Simulation summary

According to PBE, CdGeY [P63/mmc] has a computed bandgap of 0.0 eV. At the GW (G₀W₀@PBE) level, Na2Te [Fm-3m] (-3% uniaxial deformation along [001]) shows a computed bandgap of 3.5 eV. According to PBEsol, Pd [Fm-3m] (+2.25% (001) biaxial strain, out-of-plane dimension fixed) has a computed bandgap of 0.0 eV. As measured, unstrained Pd (Fm-3m) has a band gap of 0 eV (a metal, no gap). According to GLLB-SC, CdMgSe2 [R-3m] (in the MgZnSe2 lattice) has a computed bandgap of 1.7 eV. At the HSE06@PBE level, cubic ILi ((001) biaxial strain, ε = -0.75%) shows a computed bandgap of 5.3 eV. In experiments on unstrained ILi (Fm-3m), the optical gap is 5.94 eV (lowest exciton peak). At the SCC-DFTB (tight binding) level, hexagonal diamond Si (at 4 GPa) shows a computed bandgap of 1.7 eV. Experiment gives Si (4-layer polytype, P63/mmc) at ambient pressure a band gap of 1.2 eV (optical transmission). At the HSE06@PBE level, zinc-blende SeZn [F-43m] (+1% uniaxial deformation along [001]) shows a computed bandgap of 2.3 eV. When unstrained SeZn (F-43m) is measured, the band gap is 2.69 eV (direct). At the PW91 level, wurtzite ZnO [P63mc] (-0.5% biaxial strain in the (0001) plane) shows a computed bandgap of 0.7 eV. Measurements on unstrained ZnO (P63mc) find a band gap of 3.2 eV (300 K). According to HSE06, Ca3NSb [Pm-3m] (+0.8% uniaxial strain along [001]) has a computed bandgap of 1.1 eV. According to GW (G₀W₀@PBE), zinc-blende BeTe ((001) biaxial strain, ε = +1.6%) has a computed bandgap of 2.6 eV. In the lab, unstrained BeTe (zinc blende, F-43m) shows a band gap of 2.8 eV (300 K, indirect, optical reflection). According to MS2, strontiofluorite (F2Sr) (at 12 GPa) has a computed bandgap of 7.9 eV. According to HSE06+D3(BJ), cubic AsB [F-43m] has a computed bandgap of 1.8 eV. As measured, AsB (F-43m) has a band gap of 1.82 eV (cubic (zinc blende), single crystal, 300 K, UV-visible absorption). At the PBEsol+D3(BJ) level, K2S [Fm-3m] (at 1.5 GPa) shows a computed bandgap of 2.6 eV. According to HSE06, GeSi3 [P-4m2] (+4.5% shear strain between [110] and [001]) has a computed bandgap of 0.7 eV. According to vdW-DF, antifluorite Na2Se has a computed bandgap of 2.2 eV. According to HSE06, zinc-blende CdSe [F-43m] has a computed bandgap of 1.2 eV. In experiments on it, the band gap is 1.7 eV (sphalerite, 300 K, direct).